DFT results

Within WC, Cs3RbNa2BiAs (space group P3m1, No. 156) (remark: doubtful: it includes the strain energy of another functional's geometry) is found to have an E_form of -0.36 eV/atom.
Pb2HfTiO6 (space group P4/mmm) was studied in PBEsol, where its E_form equals -2.50 eV/atom.
Within r2SCAN+rVV10, Ti4SiC5 (space group R3m, No. 160) is found to have an E_form of 0.12 eV/atom.
CuSnS3 (space group P21/m) was studied in rev-vdW-DF2, where its E_form equals -0.30 eV/atom.
Within PBEsol, LaCoSi (space group P4/nmm) is found to have an E_form of -0.73 eV/atom.
Within HSE06, Rh2NiAl4 (space group R-3m, No. 166) is found to have an E_form of -0.99 eV/atom.
Within HSE06, Ir4MgZnTi2 (space group I4/mmm, No. 139) (remark: doubtful: it includes the strain energy of another functional's geometry) is found to have an E_form of -0.88 eV/atom.
Within PBEsol, In2Ga4P3Sb3 (space group P3m1, No. 156) is found to have an E_form of -0.14 eV/atom.
CaPt2ZnSn (space group P4/nmm, No. 129) was studied in r2SCAN-L, where its E_form equals -0.71 eV/atom.
Ag2AlGaTe4 (space group Pc, No. 7) was studied in PBEsol, where its E_form equals -0.26 eV/atom.
Within PET-OMat-S (machine-learned potential), Pt2NiCuAl6 (space group Amm2, No. 38) is found to have an E_form of -0.56 eV/atom.
Within rev-vdW-DF2, MgAu2CoC (space group P4/mmm, No. 123) is found to have an E_form of 0.28 eV/atom.
C6H4BCl3N2Se (space group C2/m, No. 12) was studied in HSE06+D3(BJ), where its E_form equals -0.21 eV/atom.
BiGaWO6 (space group P312, No. 149) was studied in LDA, where its E_form equals -2.14 eV/atom.
Rb3SF (space group Pm-3m, No. 221) was studied in LDA, where its E_form equals -1.97 eV/atom.
Within PBEsol, Sc5GeTe4 (space group I4/m, No. 87) is found to have an E_form of -1.15 eV/atom.
CuNiAl (space group P3m1) was studied in HSE06, where its E_form equals 0.02 eV/atom.
W4CoRhAl6 (space group P-3m1, No. 164) was studied in PET-OMat-S (machine-learned potential), where its E_form equals -0.26 eV/atom.
MgPb2SnS4 (space group C2/m) was studied in PET-OMat-S (machine-learned potential), where its E_form equals -0.70 eV/atom.
Within rVV10, C2H6IP (space group Pbca, No. 61) is found to have an E_form of -0.25 eV/atom.
Within BEEF-vdW, NpRh2Ge2 (space group I4/mmm, No. 139) (remark: doubtful: the cell isn't fully relaxed) is found to have an E_form of -0.59 eV/atom.
CoAu3Al4 (space group P-3m1, No. 164) was studied in r2SCAN, where its E_form equals -0.27 eV/atom.
Within PET-OMat-S (machine-learned potential), Nb7W5 (space group Cmmm, No. 65) is found to have an E_form of -0.02 eV/atom.
NbNi3 (space group P63/mmc, No. 194) was studied in r2SCAN, where its E_form equals -0.27 eV/atom. When NbNi3 (Pmmn) is measured, the formation enthalpy is -130 kJ/mol (give or take 0.049, by calorimetry).
Ti2CoIrGe2 (space group Pmc21) was studied in PET-OMat-S (machine-learned potential), where its E_form equals -0.67 eV/atom.
Within MACE-MPA-0 (machine-learned potential), AlB4Sb5 (space group Imm2, No. 44) is found to have an E_form of 0.32 eV/atom.
Within PBEsol, CsGeS3 (space group P-1, No. 2) is found to have an E_form of -0.72 eV/atom.
In2GaP3 (space group C2/m, No. 12) was studied in PBEsol, where its E_form equals -0.03 eV/atom.
Within SevenNet-l3i5+D3(BJ) (machine-learned potential), H5PCl2 (space group Imm2, No. 44) is found to have an E_form of -0.30 eV/atom.
Within optB88-vdW, Co4Pd (space group R-3m) (spins ferromagnetic) is found to have an E_form of 0.09 eV/atom.
Within BEEF-vdW, EuMg2Ag4 (space group I4/mmm, No. 139) (remark: doubtful: it includes the strain energy of another functional's geometry) is found to have an E_form of -0.22 eV/atom.
Within PBEsol, CrMoC2 (space group P-6m2, No. 187) is found to have an E_form of -0.12 eV/atom.